Calculated properties

When anti-CdCl2-type caesium oxide is calculated with LDA, the average high-frequency dielectric constant is 4.764, the isotropically averaged refractive index n(λ → ∞) is 2.183 and the minimum optical phonon frequency ω<sub>min</sub> at the Γ point (imaginary modes negative) is 54.48 1/cm.
We ran PBEsol on HgCaKSb (space group P-43m, No. 215) (remark: doubtful) and found that its average high-frequency dielectric constant is 22.24 and its isotropically averaged refractive index n(λ → ∞) is 4.716.
When SrH<sub>2</sub>F<sub>4</sub> (space group Fddd, No. 70) is calculated with EV93, the average high-frequency dielectric constant is 1.936 and the isotropically averaged refractive index n(λ → ∞) is 1.391.
We ran PBEsol on LiSeAsO (space group Cm) (remark: doubtful) and found that its average high-frequency dielectric constant is 22.99 and its isotropically averaged refractive index n(λ → ∞) is 4.794.
We ran PBEsol on Na<sub>2</sub>CrO<sub>4</sub> (sodium chromate) (space group R-3, No. 148) ((0001)-plane biaxial strain: +1%, cell clamped out of plane) and found that its average high-frequency dielectric constant is 2.613, its isotropically averaged refractive index n(λ → ∞) is 1.617 and its birefringence (n<sub>e</sub> − n<sub>o</sub>) is 0.001. When unstrained Na2CrO4 (Cmcm) is measured, the refractive index is 1.788 (powder, at 589 nm, greatest principal value, grain immersion in white light).
When VAg<sub>3</sub>Te<sub>4</sub> (space group P-43m, No. 215) is calculated with PBEsol (remark: doubtful), the average high-frequency dielectric constant is 9.404 and the isotropically averaged refractive index n(λ → ∞) is 3.067.
When α-lithium nitride ((0001)-plane biaxial strain: +2%, cell clamped out of plane) is calculated with AM05 (remark: doubtful), the average high-frequency dielectric constant is 5.965 and the isotropically averaged refractive index n(λ → ∞) is 2.442. When unstrained Li3N (P6/mmm) is measured, the refractive index is 2.12 (at 589 nm).
We ran r2SCAN+D3(BJ) on SnMg<sub>2</sub>SiN<sub>4</sub> (space group I-4, No. 82) and found that its average high-frequency dielectric constant is 4.807, its isotropically averaged refractive index n(λ → ∞) is 2.192 and its birefringence (n<sub>e</sub> − n<sub>o</sub>) is 0.083.
We ran PBEsol on PtLi<sub>2</sub>Br<sub>6</sub> (space group Fm-3m, No. 225) (remark: doubtful) and found that its average high-frequency dielectric constant is 4.929 and its isotropically averaged refractive index n(λ → ∞) is 2.220.
We ran PBEsol on BeHgS<sub>2</sub> (space group R3m, No. 160) (remark: doubtful) and found that its average high-frequency dielectric constant is 7.840 and its isotropically averaged refractive index n(λ → ∞) is 2.800.
When TiSiC<sub>2</sub> (space group P6<sub>3</sub>mc, No. 186) is calculated with PBEsol (remark: doubtful), the average high-frequency dielectric constant is 13.06 and the isotropically averaged refractive index n(λ → ∞) is 3.615.
We ran PBEsol on B6NP5 (space group Pmm2) (remark: doubtful) and found that its average high-frequency dielectric constant is 9.227 and its isotropically averaged refractive index n(λ → ∞) is 3.038.